Simulation summary

According to WC, a 2D slab of GeTe (strained +1% along both in-plane axes) has a calculated VBM–CBM gap of 0.84 eV. According to r2SCAN meta-GGA, CdZn5O6 in Cm has a calculated VBM–CBM gap of 0.85 eV. According to r2SCAN meta-GGA, AgTe2Se in I4/mmm (ε_[001] = -4.5%, uniaxial) has a calculated VBM–CBM gap of 0.00 eV. At the rSCAN level, CaI2 in P42/mnm shows a calculated VBM–CBM gap of 3.74 eV. Experimentally, CaI2 (P-3m1) has a band gap of 6.0 eV. At the r2SCAN meta-GGA level, ordered AlP0.5As0.5 in Pm (ε_[010] = +1.6%, uniaxial) shows a calculated VBM–CBM gap of 1.66 eV. According to HSE06 hybrid DFT, Sn2GeTe3 in P-3m1 has a calculated VBM–CBM gap of 0.38 eV. At the DFT-LDA level, Cu2O in Pn-3m (+0.75% biaxial strain in the (001) plane) shows a calculated VBM–CBM gap of 0.54 eV. In the lab, unstrained Cu2O (cuprite, Pn-3m) shows a band gap of 2.17 eV. At the AM05 level, Pb2ZrSnO6 in Fm-3m shows a calculated VBM–CBM gap of 2.52 eV. At the HSE06@PBE level, Rb2AgTaS4 in Fddd shows a calculated VBM–CBM gap of 3.71 eV. At the DFT (PBEsol) level, SiO2 in P6422 ((0001)-plane biaxial strain: +4.5%, cell clamped out of plane) shows a calculated VBM–CBM gap of 5.03 eV. As measured, unstrained SiO2 (amorphous) has a band gap of 8.8 eV (photoconductivity threshold taken as the gap). At the SCAN level, MoIr in P-3m1 (constrained to the RuIr lattice) shows a calculated VBM–CBM gap of 0.00 eV. When unstrained MoIr (Pmma) is measured, the band gap is 0 eV (a metal, no gap). According to AM05, MgHfBi2 in R-3m has a calculated VBM–CBM gap of 0.00 eV. At the GW (G0W0 from PBE) level, rutile SnO2 (starting from orthorhombic Pnnm) shows a calculated VBM–CBM gap of 1.86 eV. When SnO2 (P42/mnm) is measured, the band gap is 3.6 eV (300 K, optical). According to GW (G0W0 from PBE), LiCoOSe in R3m has a calculated VBM–CBM gap of 1.03 eV. At the DFT (PBE) level, a 2D slab of HfSnS4 shows a calculated VBM–CBM gap of 0.32 eV. At the revTPSS level, Fe2CoNi3B6 in Amm2 shows a calculated VBM–CBM gap of 0.00 eV. At the HSE06 hybrid DFT level, Ba3HfTi2O9 in P4/mmm shows a calculated VBM–CBM gap of 3.13 eV. According to SCAN, Cd2PCl in R3m (+2.4% (0001) biaxial strain) has a calculated VBM–CBM gap of 0.00 eV. At the GLLB-SC level, a 2D slab of BP shows a calculated VBM–CBM gap of 1.57 eV. At the GW (G0W0 from PBEsol) level, WMoS2Se2 in P3m1 shows a calculated VBM–CBM gap of 1.14 eV. In the lab, WMoS2Se2 (alloy, P63/mmc) shows an optical gap of 1.74 eV (nanostructure, UV-Vis absorbance). At the PW91 level, PbSiGe2 in P3m1 (pressure: 3 GPa) shows a calculated VBM–CBM gap of 0.00 eV. At the PW91 level, wurtzite CdSe in P63mc (+1% uniaxial strain along [0001], other dimensions held) shows a calculated VBM–CBM gap of 0.46 eV. In experiments on unstrained CdSe (α, P63mc), the band gap is 1.74 eV (298 K). At the HSE06@PBE level, InAlPAs in Pmm2 shows a calculated VBM–CBM gap of 1.57 eV. At the r2SCAN+rVV10 level, Zn3SeTe2 in P3m1 shows a calculated VBM–CBM gap of 1.13 eV. According to LAK, α-Sr3P2O8 (ε_[11-20] = +1%, uniaxial) has a calculated VBM–CBM gap of 6.45 eV. At the HSE06@PBE level, Zr3Si3N8 in C2 shows a calculated VBM–CBM gap of 2.83 eV. At the r2SCAN+D3(BJ) level, CaSnNCl in R3m (constrained to the PbSnNCl lattice) shows a calculated VBM–CBM gap of 1.87 eV. At the PBE+D3(BJ) level, PbSiC2 in I-42d (constrained to the SnSiC2 lattice) shows a calculated VBM–CBM gap of 1.60 eV. At the HSE06@PBE level, SnCdO2 in P4mm shows a calculated VBM–CBM gap of 1.13 eV. At the DFT (PBE) level, HfGe4SiN8 in C2/m shows a calculated VBM–CBM gap of 1.05 eV. According to r2SCAN meta-GGA, KAlO2 in Fd-3m has a calculated VBM–CBM gap of 3.68 eV. At the LAK level, GeSi2N4 in P21/m (ε_[001] = +1%, uniaxial) shows a calculated VBM–CBM gap of 4.28 eV.